First-principles data

HSE06 hybrid DFT run on (BF3)(PF3) [P2_13] finished: computed min. direct gap = 7.70 eV
r2SCAN, of the electrons alone, at long wavelengths run on LaDyTi2O5S2 [I4mm] finished: double refraction = 0.005, n = 2.493
r2SCAN meta-GGA run on Zr8Re [C2/m] finished: computed energy band gap = 0.00 eV
HSE06 with spin-orbit coupling where it matters, at 300 K run on HfSeS2 [P21/m], carriers: electrons finished: HSE06 electron DOS mass = 0.95 m₀
r2SCAN's bands fitted to HSE06's (with spin-orbit coupling) run on TlScSe2 [P6_3/mmc], temperature: 900, bands: hse06, carriers: electrons, doping: 19 finished: HSE06+SOC band gap of the bands used = 0.91 eV
r2SCAN+rVV10 run on Sb4Se5S [P2_1/m] finished: D_calc = 5.52 g/cm3, energy above the convex hull of competing phases = 0 meV atom⁻¹, E_coh per atom = 3.07 eV/atom
r2SCAN meta-GGA run on Hf2ZrB4 [Immm] finished: formation energy = -0.91 eV/atom
r2SCAN+rVV10 run on (331)-oriented rock-salt lead polonide surface finished: surface energy per unit area = 0.45 J m⁻²
PBE0 run on LuBeF5 [Pnma] finished: formation energy = -3.87 eV/atom
r2SCAN+rVV10 run on FrLuO2 [Pbca] finished: shear modulus = 19 GPa, Young's modulus of elasticity = 50 GPa
DD-r2SCANH run on alpha-sodium metavanadate [C2/c] finished: computed energy band gap = 6.44 eV [observed: band gap = 3.1 eV (powder, 295 K, diffuse reflectance)]
r2SCAN meta-GGA run on TlBaLaSi3O9 [P-1] finished: computed min. direct gap = 4.22 eV